{"formula": "wurtzite zinc sulfide", "case": "Hf replacing Zn (Hf_Zn), 1 in every 18 substituted", "xc": "DD-RSH-CAM", "calculated widest gap near the Fermi level [eV]": 3.181, "largest spin moment on one atom [μB]": 1.095, "measured": "undoped ZnS (2H, P63mc): band gap 3.89 eV"}
{"formula": "Cu2HfSe3", "sg": "P-1", "case": "I replacing Se (I_Se) (next to 3 Cu and 3 Hf), 1 in every 12 substituted", "xc": "r2SCAN+rVV10", "calculated widest gap near the Fermi level [eV]": 0.810, "calculated gap between filled and empty levels [eV]": 0.000}
{"formula": "wurtzite zinc telluride", "case": "Pb replacing Zn (Pb_Zn), 1 in every 18 substituted", "xc": "HSE", "calculated widest gap near the Fermi level [eV]": 1.505, "calculated gap between filled and empty levels [eV]": 1.505, "measured": "ZnTe (P63mc): band gap 2.3 eV (nanostructure, micro-photoluminescence of single nanowires at room temperature)"}
{"formula": "MgLa2GeO6", "sg": "R-3", "xc": "optB86b-vdW", "calculated widest gap near the Fermi level [eV]": 4.353, "calculated gap between filled and empty levels [eV]": 4.353}